Computed values

Calculations on La4TeSe3Cl4 (Fmm2) with rVV10 yield an electron effective mass of 1.54 m_e.

Experimentally, CdTiO3 (Pna21) has a volume of 11.03 Å³/atom (diffraction). Calculations on CdTiO3 (R3c) with r2SCAN+D3(BJ) yield a volume of 11 Å³/atom.

With HSE06, we obtain for LaAgW2O8 (I-4) a theoretical band gap of 4.9 eV.

With HSE06, we obtain for SrSn4 (I4/mmm) (remark: without LO-TO splitting) a highest zone-center phonon of 163 cm-1.

With MACE-MPA-0 (machine-learned potential), we obtain for Ti5Co (Cmmm) a bulk modulus of 123 GPa.

Calculations on Lu2BiAsO8 (C2) with PBEsol yield a bulk modulus of 153 GPa.

Calculations on Hf2MoC3 (C2/m) with r2SCAN+SOC yield a volume of 12 Å³/atom.

With PBEsol, we obtain for Hg2Tl4Cl3F (C222) (remark: doubtful: the cell and its end members may not have kept one structure) an energy of mixing from HgTl2F2 and HgTl2Cl2 in the I4/mmm structure of 25.88 meV/atom.

With r2SCAN, we obtain for RhPt3 (Pmmm) a density of states within about 0.2 eV of the Fermi level of 1.801 states/eV per atom, a mean Fermi velocity of 3.200 10⁵ m/s, a Drude plasma energy (mean over directions) of 7.752 eV and a resistivity times mean free path, ρλ (mean over directions) of 3.668 10⁻¹⁶ Ω m².

With HSE06, we obtain for Na2CdSnS4 (I-4) a theoretical band gap of 3.0 eV.

Calculations on HfTiSe2Te2 (Pm) with PBEsol+DMFT yield a largest lasting moment of a d shell in the paramagnet of 0.107 μB, a largest instantaneous moment of a d shell of 1.502 μB and a mass enhancement of the quasiparticles of 1.121.

With optB88-vdW, we obtain for LuO2 (P-1) a volume of 13 Å³/atom.

With GAM, we obtain for SrSbO2Cl (Cmcm) a bulk modulus of 43 GPa.

With PET-OMat-S (machine-learned potential), we obtain for CsLaSe2 (P-3m1) a formation energy of -1.8 eV/atom.

Calculations on CrMn2Ru (Fm-3m) with PBEsol (remark: doubtful) yield a formation energy of 0.1 eV/atom.

With r2SCAN+D3(BJ)-ATM, we obtain for KRbH2F4 (I422) (under 4 GPa) a lowest optical phonon at the zone centre (negative if imaginary) of 62.13 cm⁻¹, a mean electronic relative permittivity of 1.988, a long-wavelength refractive index (mean over directions) of 1.410 and a birefringence (extraordinary less ordinary index) of -0.017.

Calculations on MoNi3 (Pmmm) with r2SCAN yield a density of 9.682 g/cm³, a mean distance to the nearest neighbour of 2.464 Å, a lattice constant a of 2.578 Å, a lattice constant b of 3.610 Å, a lattice constant c of 5.013 Å and a mean distance from the Ni site to its 12 nearest neighbours of 2.541 Å.

With HISS, we obtain for CsBrCl2 (R-3m) a theoretical band gap of 4.5 eV.

With PBEsol, we obtain for Mg2ZnS3 (Cc) (remark: without LO-TO splitting) a highest zone-center phonon of 352 cm-1.

With Stillinger-Weber (force field), we obtain for Cd2HgZnSeS3 (Pmm2) a transverse speed of sound in a polycrystal of 2.469 km/s and an elastic Debye temperature of 282.5 K.

With SevenNet-0 (machine-learned potential), we obtain for WNi2Al (P63/mmc) a volume of 13 Å³/atom.

With r2SCAN, we obtain for Y2AlGaN4 (C2/m) (remark: without LO-TO splitting) a highest zone-center phonon of 624 cm-1.

Calculations on Ba4ZnCd (P2/m) with WC (remark: doubtful: it relaxed to a cell whose proportions differ from the given one's by over 8%) yield a density of states within about 0.4 eV of the Fermi level of 0.893 states/eV per atom.

With LDA, we obtain for In6GaAs3Sb4 (Cm) (under 4 GPa) a theoretical band gap of 0.0 eV.

Calculations on Nb3IrNi2 (P4/mmm) (on the lattice of Nb3IrPt2) with HSE06 yield a lowest optical phonon at the zone centre (negative if imaginary) of 64.71 cm⁻¹.

With PBEsol, we obtain for BaBePH (P3m1) a volume of 17 Å³/atom.

With r2SCAN, we obtain for Rh3PtGa2 (P2/m) (biaxially strained by +3% in the (001) plane) a longest distance from Pt to its first shell of neighbours of 2.937 Å and a strain normal to the (001) plane of -2.467 %.

Calculations on InGaPAs (Pmm2) with HSE06 yield a theoretical smallest direct gap of 1.113 eV.

Experiment gives Al2Se3 (wurtzite, P63mc) a band gap of 3.1 eV (298 K). Calculations on Al2Se3 (R-3) with sX-LDA yield a theoretical smallest direct gap of 1.685 eV.

Calculations on GaCl (Cmcm) with r2SCAN+D3(BJ) (remark: doubtful: it relaxed to a cell whose proportions differ from the given one's by over 8%) yield a lowest optical phonon at the zone centre (negative if imaginary) of 60.14 cm⁻¹.

With r2SCAN+D3(BJ)-ATM, we obtain for YSeO3F (P21/m) (uniaxial [100] strain of +0.75%) an energy relative to the unstrained cell of 0.433 meV/atom and a uniaxial stress, positive in tension of 1.124 GPa.

With PBEsol, we obtain for TlInCl3 (R3) (+0.75% biaxial strain in the (0001) plane) an energy relative to the unstrained cell of 0.190 meV/atom and a mean in-plane stress, positive in tension of 0.133 GPa.